[AM05] VSTe (I2₁2₁2₁, no. 24), in the SnSTe lattice: computed VBM–CBM gap = 0.0 eV
[PBEsol] KSmSe₂ (R-3m, no. 166): average volume per atom = 30 A^3/atom
[rVV10] carbon diselenide (Pbcn, no. 60), at p = 2 GPa: average volume per atom = 25 A^3/atom
[PBEsol] TiRhCoGa (I-4m2, no. 119): DOS within ~0.4 eV of EF = 0.619 states/eV per atom, maximum local spin moment = 0.903 μ_B
[r²SCAN] SrTaH₇ (P2₁/m, no. 11) (remark: doubtful: two programs disagree under PBEsol): conduction-band effective mass = 1.93 m_e
[PBEsol] Tl₂SnF₆ (Fm-3m, no. 225): polycrystalline Poisson's ratio ν (Hill average) = 0.369, longitudinal wave velocity of the polycrystalline aggregate = 2.069 km s⁻¹, isotropic aggregate VS = 0.941 km s⁻¹, Debye temperature (elastic) = 120.9 K
[MS-PBEl] InZr₃C₂ MAX phase (remark: doubtful: it includes the strain energy of another functional's geometry): E_form = -0.9 eV per atom
[r²SCAN] BaLaSn₂O₆ (P4/mmm, no. 123): average volume per atom = 15 A^3/atom
[HSE06] ordered Ba₀.₅Sr₀.₅S₀.₅Te₀.₅ (R3m, no. 160): length of lattice vector a = 4.609 Å, c-axis lattice parameter = 22.83 Å, crystallographic density Dx = 4.561 g/cm^3, avg. NN distance rNN = 3.197 Å
[r²SCAN+D3(BJ)] C₄H₅BrClN₃ (P-1, no. 2), at p = 0.5 GPa (remark: doubtful): direction-averaged hole mass mh (harmonic mean) = 1.513 m_e
[rVV10] NbSnPt2S8 (C2/m): average volume per atom = 21 A^3/atom
[MACE-MPA-0 (machine-learned potential)] sodium orthoantimonate (P-43n, no. 218): E_form = -1.7 eV per atom [expt.: Na3SbO4 (phase not stated): formation enthalpy -346.4 kcal/mol]
[PET-MAD-S 1.6 (machine-learned potential)] Cu2CdGeS4 (C2): average volume per atom = 20 A^3/atom [expt.: Cu2CdGeS4 (Pmn21): volume 19.85 Å³/atom (diffraction)]
[r²SCAN] Zr₂TiCo₃Cu₆ (Fmmm, no. 69), (001) biaxial strain, ε = +0.8%: length of lattice vector a = 5.056 Å, lattice parameter b = 8.286 Å, c-axis lattice parameter = 14.94 Å, crystallographic density Dx = 8.365 g/cm^3, avg. NN distance rNN = 2.448 Å, distance from titanium to the closest atom in its first coordination shell = 2.395 Å
[r²SCAN] AsNO (I2₁2₁2₁, no. 24), in the PNO lattice: direction-averaged hole mass mh (harmonic mean) = 1.708 m_e, GH = 26.25 GPa, polycrystalline Young's modulus (Hill) = 71.30 GPa, polycrystalline Poisson's ratio ν (Hill average) = 0.358, longitudinal wave velocity of the polycrystalline aggregate = 5.035 km s⁻¹
[mBEEF] Y₂ZrP₃ (P-3m1, no. 164): DOS within ~0.2 eV of EF = 0.265 states/eV per atom
[PBEsol] Na₂AgAsSeS₃ (Cm, no. 8): E_form = -0.5 eV per atom
[PBEsol] tetragonal tungsten trioxide (P4/ncc, no. 130) (remark: doubtful: the cell's symmetry or starting geometry may have kept it from a lower structure): average volume per atom = 14 A^3/atom [expt.: volume 13.74 Å³/atom (diffraction)]
[GLLB-SC] BTe (Fmm2), +3.38% shear strain between [010] and [100] (remark: doubtful): direction-averaged hole mass mh (harmonic mean) = 0.290 m_e
[HSE06] ordered Ni₃Sn₀.₂₅Si₀.₇₅ (P4/mmm, no. 123): DOS within ~0.4 eV of EF = 0.407 states/eV per atom
[HSE06] InGeP (P3m1, no. 156), (0001) biaxial strain, ε = +1.5%: length of lattice vector a = 4.173 Å, c-axis lattice parameter = 10.09 Å, crystallographic density Dx = 4.765 g/cm^3, avg. NN distance rNN = 2.479 Å, distance from indium to the closest atom in its first coordination shell = 2.531 Å, first-shell In bond distance (max.) = 2.661 Å
[optB88-vdW] Sc₇Pd₂Te₂ (Imm2, no. 44): computed VBM–CBM gap = 0.0 eV
[HSE06] MgScNO (Pbcm), at 3 GPa (remark: doubtful): direction-averaged hole mass mh (harmonic mean) = 0.493 m_e
[ωB97X] Mg2CdZnS4 (Cm): computed VBM–CBM gap = 7.9 eV